Calculated properties

| Formula | Symmetry | System | Functional | Remark | Result | measured |
|---|---|---|---|---|---|---|
| Hf2MnNi3 | R-3m | spins up-up-down-down | DFT (r2SCAN) | - | magnetic moment per atom 0.00 μB per atom | - |
| WMo2O8 | P-3m1 | +3% biaxial strain in the (001) plane, other dimensions held | r2SCAN+rVV10 | - | density of states within about 0.4 eV of the Fermi energy 0.301 states/eV per atom; strain energy 16.64 meV per atom; mean in-plane normal stress in the tension-positive convention 5.965 GPa | - |
| demicheleite-(Br) (BiSBr) | - | - | r2SCAN+D3(BJ) | - | mean atomic volume 27.5 Å^3/atom | volume 26.00 Å³/atom (diffraction) |
| D022 Pd3In | - | +1.5% uniaxial strain along [100] | DFT (PBEsol) | - | calculated energy band gap 0.00 eV | - |
| Ni5AlSe2 | I4/mmm | +0.75% biaxial strain in the (001) plane | r2SCAN+D3(BJ) | - | strain perpendicular to the (001) plane -0.792 % | - |
| Ca3AsClBr2 | P4/mmm | - | DFT (PBEsol) | - | E_form -1.94 eV atom⁻¹ | - |
| CdFe3N4 | Pc | - | DFT (r2SCAN) | - | density of states within about 0.4 eV of the Fermi energy 0.535 states/eV per atom | - |
| BaMgC2N4 | R-3m | - | WC | - | E_form -0.68 eV atom⁻¹ | - |
| NiCu2Al4 | Cmmm | - | hybrid DFT (HSE06) | - | E_form -0.35 eV atom⁻¹ | - |
| Ru5NiSi6 | C2/m | +2% uniaxial strain along [010] | vdW-DF-cx | - | density of states within about 0.4 eV of the Fermi energy 0.427 states/eV per atom | - |
| Ba3VN3 | Cmcm | - | evGW0@r2SCAN | - | calculated direct band gap 0.325 eV | - |
| HgInPSe | R3m | - | PET-OMat-S (machine-learned potential) | - | c44 19.08 GPa; isotropic Poisson ratio (VRH) 0.302; longitudinal sound velocity vl (polycrystalline) 3.522 km/s; transverse sound velocity vt of the polycrystalline aggregate 1.874 km/s; θD from the mean sound velocity 204.4 K | - |
| Rb2SiH6 | Fm-3m | - | DFT (PBEsol) | without LO-TO splitting | highest-frequency Γ mode without LO–TO splitting 1747 1/cm | highest zone-centre phonon 1742 cm⁻¹ (powder, Raman) |
| Sn2GeSi5 | Cmm2 | - | SevenNet-0 (machine-learned potential) | - | isotropic shear modulus μ (Hill approximation) 26.63 GPa; E_VRH 69.86 GPa; isotropic Poisson ratio (VRH) 0.311; HV (empirical estimate) 4.021 GPa; longitudinal sound velocity vl (polycrystalline) 4.985 km/s; transverse sound velocity vt of the polycrystalline aggregate 2.608 km/s | - |
| GeBiSbSe4 | Cm | - | hybrid DFT (HSE06) | - | calculated energy band gap 0.38 eV | - |
| Ba2Mg2SiGe | Pmc21 | - | hybrid DFT (HSE06) | - | calculated direct band gap 0.394 eV; median optical transition energy E_med 2.155 eV | - |
| Li2CdPbO4 | P2/m | - | DFT (r2SCAN) | - | cell length a 5.398 angstrom; lattice parameter b 3.237 angstrom; lattice parameter c 5.713 angstrom; volumetric mass density 7.104 g/cm³; avg. NN distance rNN 2.205 angstrom | - |
| LiSbS2 | Pnma | - | TASK | - | calculated direct band gap 2.464 eV | - |
| BaMoSe3 | P63/mmc | at 1 GPa | DFT (r2SCAN) | - | mean atomic volume 25.8 Å^3/atom | - |
| N | Cmcm | at 1.5 GPa | G0W0+BSE | - | binding energy of the lowest zero-momentum exciton 5.502 eV; lowest optically allowed excitonic transition energy 11.89 eV; n(589 nm) with excitonic effects 1.361 | N2 (solid) at ambient pressure: refractive index 1.22 (at 488 nm, 60 K) |
| LiVTe2 | P-3m1 | - | SevenNet-l3i5 (machine-learned potential) | - | transverse sound velocity vt of the polycrystalline aggregate 1.078 km/s; θD from the mean sound velocity 127.0 K | - |
| Hf6GeAs2 | P3 | - | PET-MAD-S 1.6 (machine-learned potential) | - | transverse sound velocity vt of the polycrystalline aggregate 2.267 km/s; θD from the mean sound velocity 281.4 K | - |
| YAuZn4 | F-43m | on the lattice of YRhZn4 | DFT (r2SCAN) | - | avg. NN distance rNN 2.686 angstrom; mean Au-site bond distance (CN = 16) 3.012 angstrom | - |
| Sr2LuAsO6 | C2/m | on the lattice of Sr2LuSbO6 | WC | - | calculated energy band gap 2.50 eV | - |